DFT results

With LAK, we obtain for β-Si3N4 in P63/m (started as P63) a cell volume per atom of 10.4 Å^3/atom. Experiment gives it a volume of 10.39 Å³/atom (200 K, diffraction). Calculations on MnNiZn2Te4 in Pmm2 with DFT-PBEsol (remark: doubtful: the k-mesh, or the interpolation on it, may be too coarse) yield a net magnetic moment μ of 0.41 μB per atom. With DFT-PBEsol, we obtain for SnWO5 in Pm (+1.5% shear strain between [001] and [010]) a hole eff. mass (directional harmonic avg.) of 2.132 m_0 and a shear stress σ_s of 0.656 GPa. With MACE-MPA-0 (machine-learned potential), we obtain for tetragonal ordered Sr₀.₅Ca₀.₅RuO₃ in I4̄2m (remark: without LO-TO splitting) a highest optical phonon frequency at Γ of 620 cm^-1.